Simulation summary

Cs2SeI4 (I4/mmm) / HSE06 hybrid DFT / cell volume per atom: 54.1 Å³/atom
Mg4Pt3AuSb4 (P-43m) / DFT-LDA / heat of formation: -0.68 eV/atom
AuIn (P4/nmm) / DFT (PBEsol) / cell volume per atom: 20.6 Å³/atom
Sc<sub>2</sub>InGaO<sub>6</sub> (P-3m1) / MACE-MPA-0 (machine-learned potential) / cell volume per atom: 12.6 Å³/atom
CaCdCu<sub>4</sub>O<sub>6</sub> (Pmm2) / SevenNet-l3i5 (machine-learned potential) / wavenumber of the lowest-lying optical phonon at the Brillouin zone centre (negative if imaginary): 69.78 cm-1
HgSbAs (P3m1) / HSE06 hybrid DFT / average DOS within approximately ±0.2 eV of the Fermi level: 0.234 states/eV per atom / ⟨v<sub>F</sub>⟩: 8.612 10⁵ m/s / Hill-averaged shear modulus G<sub>H</sub>: 9.54 GPa / Young's modulus (Voigt–Reuss–Hill average): 22.95 GPa / stiffness matrix element C11: 63.29 GPa / stiffness matrix element C12: 10.17 GPa
MgBeZn<sub>2</sub>Se<sub>4</sub> (P3m1) / r²SCAN+D3(BJ)-ATM / calculated lowest direct bandgap: 2.548 eV
MgLaCu<sub>2</sub>Ge<sub>2</sub> (P-3m1) / DFT (PBEsol) / resistivity ρ at 300 K: 22.5 uOhm cm
SrCa3Ge4 (Cm), -1% uniaxial strain along [100] / r2SCAN meta-GGA / maximum first-shell Ge–neighbour separation r<sub>max</sub>: 2.616 Å / strain averaged over the two transverse directions: 0.209 %
VHf<sub>2</sub>NbC<sub>4</sub> (Pmmm) / DFT (PBEsol) / heat of formation: -0.70 eV/atom
Ba<sub>4</sub>HfSnO<sub>8</sub> (Cmmm) / DFT-LDA (remark: doubtful: it includes the strain energy of another functional's geometry) / heat of formation: -3.21 eV/atom
K4OBrI (I4mm, no. 107) / SevenNet-0 (machine-learned potential) / cell volume per atom: 34.4 Å³/atom
Zr<sub>2</sub>SiGeO<sub>8</sub> (I-4m2) / r2SCAN meta-GGA / heat of formation: -3.10 eV/atom
Sr<sub>2</sub>SnO<sub>3</sub>Se (Ama2) / PBEsol0+SOC / calculated E<sub>gap</sub>: 3.85 eV
Ta<sub>2</sub>VSi<sub>2</sub>C<sub>5</sub> (P3m1) / HSE06 hybrid DFT / calculated E<sub>gap</sub>: 0.00 eV
InAl<sub>4</sub>Sb<sub>4</sub>As (R3m) / DFT (PBEsol) / stiffness matrix element C44: 24.48 GPa / Hill-averaged Poisson ratio: 0.283 / Vickers hardness (empirical model): 4.080 GPa / longitudinal sound speed in the polycrystalline material: 4.452 km/s / transverse elastic wave velocity in the polycrystal: 2.448 km/s / Debye temperature from elastic constants: 264.7 K
lead(IV) sulfide (Fd-3m), in the SnS<sub>2</sub> lattice / DFT (PBEsol) / calculated E<sub>gap</sub>: 0.00 eV
RuAl<sub>5</sub> (P-3m1) / HSE12s / average DOS within approximately ±0.2 eV of the Fermi level: 0.330 states/eV per atom
VCrIr<sub>3</sub>Mn<sub>3</sub> (P-6m2), -1% uniaxial strain parallel to [11-20] / SevenNet-l3i5 (machine-learned potential) / wavenumber of the lowest-lying optical phonon at the Brillouin zone centre (negative if imaginary): -29.37 cm-1
Zr<sub>2</sub>Si<sub>2</sub>TeSe (P4mm) / DFT (PBEsol) / transverse elastic wave velocity in the polycrystal: 3.225 km/s / Debye temperature from elastic constants: 393.2 K
TiMnRhPb (F-43m) / vdW-DF3-opt2 (remark: without LO-TO splitting) / top zone-centre optical mode: 219 cm-1
ordered Sn<sub>0.25</sub>Si<sub>0.75</sub> (P-4m2), +3% uniaxial strain parallel to [100] / DFT (PBEsol) (remark: doubtful: the gap is so narrow that the bands may be crossed or inverted) / calculated lowest direct bandgap: 0.135 eV
magnesium peroxide (Pa-3) / r2SCAN meta-GGA / cell parameter a: 4.834 Å / calculated density: 3.310 g/cm3 / average nearest-neighbor distance ⟨d<sub>NN</sub>⟩: 1.685 Å / minimum first-shell coordination distance d<sub>min</sub> of Mg: 2.078 Å / maximum first-shell Mg–neighbour separation r<sub>max</sub>: 2.078 Å; vs measured: density = 3.3 g/cm³; MgO2 (Pa-3): a = 4.839 Å (nanostructure, powder XRD matched to a JCPDF card)
PdCu<sub>6</sub>Ge (P-6m2) / MACE-MPA-0 (machine-learned potential) / bulk modulus K: 131 GPa
CuC<sub>4</sub>N<sub>2</sub>H<sub>4</sub>Cl<sub>2</sub> (C2/m), 6 GPa / r²SCAN+D4 / net spin moment: 0.08 μ_B/atom
Tl<sub>2</sub>MnSnTe<sub>4</sub> (I-42m) / HSE06 hybrid DFT / largest atomic spin magnetic moment: 4.481 μB
CsTl<sub>2</sub>I<sub>3</sub> (P-3m1) / DFT (PBEsol) / cell volume per atom: 45.3 Å³/atom
Cu10SnGe (C2/m), at 6 GPa / DFT-LDA / cell volume per atom: 11.7 Å³/atom
Ti<sub>3</sub>Ir<sub>2</sub>NiGa<sub>2</sub>Al (Amm2) / r²SCAN+SOC / average DOS within approximately ±0.2 eV of the Fermi level: 0.252 states/eV per atom
4H-SiC (P63mc) / DFT (PBEsol) / cell volume per atom: 10.4 Å³/atom; vs measured: SiC (R3m): volume = 10.36 Å³/atom (diffraction)
LaTiPd<sub>2</sub>Zn (I-4m2) / r2SCAN meta-GGA / calculated E<sub>gap</sub>: 0.00 eV
Tl<sub>2</sub>LiYI<sub>6</sub> (Fm-3m) / HSE06 hybrid DFT / calculated density: 5.094 g/cm3 / average nearest-neighbor distance ⟨d<sub>NN</sub>⟩: 3.180 Å / cell parameter a: 11.82 Å / average distance from the Tl site to its 12 nearest neighbors: 4.179 Å